Experimentally, Pt3Ta (P21/m) has a volume of 15.35 Å³/atom (diffraction). We ran r2SCANh on monoclinic Pt3Ta [P2_1/m, #11] and found that its cell volume per atom is 15.5 Å^3/atom.

In experiments on Cu3Ba2NaS5 (C2/m), the volume is 21.35 Å³/atom (293 K, diffraction). We ran BEEF-vdW on monoclinic Cu3Ba2NaS5 [C2/m, #12] and found that its cell volume per atom is 22.1 Å^3/atom.

When vacancy-ordered double perovskite cesium tellurium iodide is calculated with rVV10, the cell volume per atom is 44.8 Å^3/atom.

As measured, RbF (Fm-3m) has a volume of 22.43 Å³/atom (diffraction). When rock-salt RbF [Fm-3m] is calculated with HSE06, the cell volume per atom is 23.0 Å^3/atom.

In experiments on Ti4AlN3 (P63/mmc), the volume is 11.33 Å³/atom (diffraction). We ran LDA on hexagonal Ti4AlN3 [P6_3/mmc, #194] and found that its cell volume per atom is 10.8 Å^3/atom.

In experiments on PbCrO4 (P21/c), the volume is 14.67 Å³/atom (diffraction). We ran rev-vdW-DF2 on monazite-type lead chromate and found that its cell volume per atom is 14.8 Å^3/atom.

In the lab, Rh3Ti (Pm-3m) shows a volume of 13.96 Å³/atom (diffraction). We ran vdW-DF-cx on L12 Rh3Ti and found that its cell volume per atom is 13.8 Å^3/atom.

When Au3Ho (Pmmn) is measured, the volume is 19.13 Å³/atom (diffraction). When orthorhombic Au3Ho [Pmmn, #59] is calculated with r2SCAN+D4, the cell volume per atom is 19.3 Å^3/atom.

Experimentally, AuTeI (P21/c) has a volume of 32.36 Å³/atom (diffraction). We ran B3LYP on monoclinic AuTeI [P2_1/c, #14] (remark: it relaxed far from the starting structure) and found that its cell volume per atom is 62.1 Å^3/atom.

As measured, K3B6O10Cl (R3m) has a volume of 12.99 Å³/atom (296 K, diffraction). When rhombohedral KBOC [R3m, #160] is calculated with r2SCAN+D3, the cell volume per atom is 12.8 Å^3/atom.

In the lab, Cu2Cs3I5 (Pnma) shows a volume of 42.61 Å³/atom (diffraction). When orthorhombic Cu2Cs3I5 [Pnma, #62] is calculated with LAK, the cell volume per atom is 44.1 Å^3/atom.

Experimentally, ZnBa2Si2O7 (C2/c) has a volume of 14.81 Å³/atom (293 K, diffraction). When monoclinic ZnBa2Si2O7 [C2/c, #15] is calculated with LDA, the cell volume per atom is 14.2 Å^3/atom.